First-principles data

With GGA-PBEsol, we obtain for BeSe (space group P63/mmc) a cell volume per atom of 14.5 Å³ per atom. Calculations on As$_{2}$Cl$_{2}$CrV (space group P$\bar{6}$m2) (+0.5% uniaxial strain along [11-20]) with rev-vdW-DF2 yield a cell volume per atom of 17.9 Å³ per atom. With GGA-PBEsol, we obtain for NaCl-type AsSn a cell volume per atom of 23.3 Å³ per atom. Calculations on ordered W$_{0.5}$Mo$_{0.5}$N (space group C2/c) with PET-MAD-S 1.6 (machine-learned potential) (remark: doubtful: the cells may differ in a second way, such as a distortion that only some of them made, so their differences needn't come from the stated change) yield a cell volume per atom of 10.0 Å³ per atom. With rev-vdW-DF2, we obtain for Cl$_{2}$CuO$_{2}$Pb$_{2}$ (space group I4/mmm) a cell volume per atom of 18.2 Å³ per atom. With MACE-MPA-0 (machine-learned potential), we obtain for PbHfO3 (space group Amm2) (+1.2% biaxial strain in the (100) plane) a cell volume per atom of 14.9 Å³ per atom. In the lab, unstrained PbHfO3 (Pbam) shows a volume of 14.12 Å³/atom (diffraction). Calculations on rocksalt NSc (space group Fm$\bar{3}$m) with WC yield a cell volume per atom of 11.2 Å³ per atom. Measurements on NSc (Fm-3m) find a volume of 10.94 Å³/atom (diffraction). With GGA-PBE, we obtain for Pd4S5F3 (space group Imm2) (at 9 GPa) a cell volume per atom of 15.7 Å³ per atom. With GGA-PBE, we obtain for BiFe2AlO6 (space group R3) (-1.6% biaxial strain in the (0001) plane) a cell volume per atom of 11.1 Å³ per atom. With GGA-PBEsol, we obtain for Ag$_{2}$H$_{2}$OSe (space group Pm) a cell volume per atom of 14.6 Å³ per atom. Calculations on BaO$_{4}$W (space group I4$_{1}$/a) (at 6 GPa) with CHGNet 0.3.0 (machine-learned potential) yield a cell volume per atom of 15.9 Å³ per atom. With PET-OMat-S+D3(BJ) (machine-learned potential), we obtain for InN$_{4}$Y$_{3}$ (space group R$\bar{3}$m) (-1.2% biaxial strain in the (0001) plane) a cell volume per atom of 13.7 Å³ per atom. With GFN1-xTB (tight binding), we obtain for ordered In$_{0.625}$Ga$_{0.125}$Al$_{0.25}$N (space group Cm) (-3.6% biaxial strain in the (001) plane) a cell volume per atom of 14.8 Å³ per atom. With AM05, we obtain for ordered W$_{0.5}$Mo$_{0.5}$ (space group Cmmm) (-1.6% uniaxial strain along [001]) a cell volume per atom of 15.4 Å³ per atom. With GGA-PBEsol, we obtain for Co$_{3}$GaGeMn$_{3}$ (space group P4mm) (+2% uniaxial strain along [001]) a cell volume per atom of 11.4 Å³ per atom. With r2SCAN+D3(BJ), we obtain for HgF (space group P63mc) a cell volume per atom of 17.1 Å³ per atom. Experimentally, HgF (I4/mmm) has a volume of 18.25 Å³/atom (diffraction). Calculations on CuAu-ordered GaSb$_{0.5}$As$_{0.5}$ (space group P$\bar{4}$m2) with PET-OMAD-S+D3(BJ) (machine-learned potential) yield a cell volume per atom of 24.7 Å³ per atom. Calculations on ordered Ta$_{0.25}$Nb$_{0.75}$As$_{0.5}$P$_{0.5}$ (space group Cm) (+1% biaxial strain in the (001) plane) with PET-OMat-S (machine-learned potential) yield a cell volume per atom of 17.2 Å³ per atom. With GFN1-xTB (tight binding), we obtain for ordered In$_{0.5}$Ga$_{0.5}$P (space group P3m1) (-1% uniaxial strain along [0001]) a cell volume per atom of 24.0 Å³ per atom. Calculations on As$_{2}$CdO$_{6}$ (space group P$\bar{3}$1m) (+1.5% biaxial strain in the (0001) plane) with PET-MAD-S 1.6+D3(BJ) (machine-learned potential) yield a cell volume per atom of 11.1 Å³ per atom. When unstrained As2CdO6 (P-31m) is measured, the volume is 10.91 Å³/atom (293 K, diffraction). With MACE-MPA-0 (machine-learned potential), we obtain for LaAlO3 (space group P3m1) a cell volume per atom of 12.7 Å³ per atom. When LaAlO3 (Pm-3m) is measured, the volume is 11.11 Å³/atom (diffraction). With PET-OMAD-S (machine-learned potential), we obtain for Nb2AsP (space group Pc) (-0.5% uniaxial strain along [100]) a cell volume per atom of 16.4 Å³ per atom. Calculations on Ba$_{3}$O$_{9}$SnTi$_{2}$ (space group Cmm2) (-1.2% uniaxial strain along [010]) with rigid-ion Morse (force field) (remark: doubtful) yield a cell volume per atom of 13.1 Å³ per atom. With GFN1-xTB (tight binding), we obtain for ordered InP$_{0.25}$As$_{0.75}$ (space group Pmm2) a cell volume per atom of 27.7 Å³ per atom.